CdI2-type manganese(II) iodide by PBEsol -> site-resolved spin magnetic moment of Mn 4.34 Bohr magnetons [experiment: ordered moment = 4.6 μB (trigonal, for Mn, 1.3 K)]
pyrite-type manganese ditelluride by HSE06 -> site-resolved spin magnetic moment of Mn 4.54 Bohr magnetons [experiment: ordered moment = 5 μB (pyrite, for Mn)]
BaMnO3 (barium manganite) (P6_3mc, No. 186) by B3LYP -> site-resolved spin magnetic moment of Mn 2.51 Bohr magnetons [experiment: BaMnO3 (hexagonal, P63/mmc): ordered moment = 3 μB (for Mn, 1.8 K)]
Mn15Si26 (manganese silicide) (I-42d, No. 122) by r²SCAN+rVV10 -> site-resolved spin magnetic moment of Mn 0.61 Bohr magnetons
BiMn2O5 (Pbam) by vdW-DF-cx -> site-resolved spin magnetic moment of Mn 2.95 Bohr magnetons
Na2MnGe2Se6 (I4/mcm, No. 140) by vdW-DF3-opt2 -> site-resolved spin magnetic moment of Mn 4.07 Bohr magnetons
MnNb2O6 (manganese niobate) (Pbcn, No. 60) by PBEsol -> site-resolved spin magnetic moment of Mn 3.87 Bohr magnetons
thortveitite-type manganese pyrophosphate (C2/m, No. 12) by PBE -> site-resolved spin magnetic moment of Mn 4.15 Bohr magnetons
CaMn2O4 marokite by HSE06 -> site-resolved spin magnetic moment of Mn 3.27 Bohr magnetons [experiment: ordered moment = 3.6 μB (orthorhombic, for Mn, 4.2 K)]
MnIrSn (F-43m) by PBE+D3 -> site-resolved spin magnetic moment of Mn 3.43 Bohr magnetons
CuMnO2 (copper manganese oxide) (C2/m, No. 12) by r²SCAN+U -> site-resolved spin magnetic moment of Mn 3.38 Bohr magnetons [experiment: ordered moment = 3.03 μB (for Mn, roughly, at 4 K, by neutron diffraction, on a powder)]
Heusler Mn2VGa by revPBE -> site-resolved spin magnetic moment of Mn 1.47 Bohr magnetons, site-resolved spin magnetic moment of V 0.88 Bohr magnetons [experiment: ordered moment = -1.28 μB (for Mn, 295 K, neutron diffraction at room temperature), ordered moment = 0.71 μB (for V, 295 K, neutron diffraction at room temperature)]
HoMnO3 (holmium manganite) (P6_3cm, No. 185) by HSE06+D3 (remark: 4f moments left out) -> site-resolved spin magnetic moment of Mn 3.22 Bohr magnetons [experiment: ordered moment = 3.5 μB (hexagonal YMnO3 type, for Mn, neutron diffraction)]
wolframite-type manganese molybdate (P2/c, No. 13) by HSE06 -> site-resolved spin magnetic moment of Mn 4.15 Bohr magnetons
rhodochrosite (manganese carbonate) by RPBE -> site-resolved spin magnetic moment of Mn 4.27 Bohr magnetons [experiment: ordered moment = 5 μB (calcite, for Mn)]
hexagonal MnPtGa (P6_3/mmc, No. 194) by optB88-vdW -> site-resolved spin magnetic moment of Mn 3.58 Bohr magnetons
cubic thallium manganese chloride by rVV10 -> site-resolved spin magnetic moment of Mn 4.20 Bohr magnetons [experiment: TlMnCl3 (phase not stated): ordered moment = 4.7 μB (for Mn, 77 K)]
BaMn2P2 (barium manganese phosphide) (I4/mmm, No. 139) by revPBE -> site-resolved spin magnetic moment of Mn 3.13 Bohr magnetons [experiment: ordered moment = 4.2 μB (for Mn, give or take 0.1, at a low temperature)]
MnPSe3 (manganese phosphorus triselenide) (R-3, No. 148) by revPBE (remark: it relaxed far from the starting structure) -> site-resolved spin magnetic moment of Mn 4.29 Bohr magnetons [experiment: ordered moment = 3.6 μB (for Mn, 1.5 K, neutron powder diffraction)]
h-yttrium manganite (P6_3cm, No. 185) by revTPSS -> site-resolved spin magnetic moment of Mn 3.08 Bohr magnetons [experiment: ordered moment = 3.24 μB (hexagonal, for Mn, 6 K, neutron powder diffraction)]
Pd2MnSn (Fm-3m) by r²SCAN+rVV10 -> site-resolved spin magnetic moment of Mn 4.18 Bohr magnetons [experiment: ordered moment = 4.2 μB (for Mn)]
α-MnAs (P63/mmc) by HSE06+D3 -> site-resolved spin magnetic moment of Mn 4.12 Bohr magnetons, site-resolved spin magnetic moment of As 0.24 Bohr magnetons [experiment: ordered moment = 2.7 μB (NiAs type, powder, for Mn, 293 K, magnetic form factor extrapolated to zero scattering vector, neutron diffraction), ordered moment = 0.23 μB (NiAs type, for As, induced, antiparallel to Mn moment, neutron diffraction)]
MnPd (Pm-3m) by PBE+D3 -> site-resolved spin magnetic moment of Mn 3.70 Bohr magnetons [experiment: MnPd (CuAuI type, P4/mmm): ordered moment = 4.4 μB (for Mn, 298 K, neutron diffraction)]
MnSn2 (manganese distannide) (I4/mcm, No. 140) by optB88-vdW -> site-resolved spin magnetic moment of Mn 2.69 Bohr magnetons [experiment: ordered moment = 2.36 μB (CuAl2 (C16) type, for Mn, 77 K, neutron diffraction)]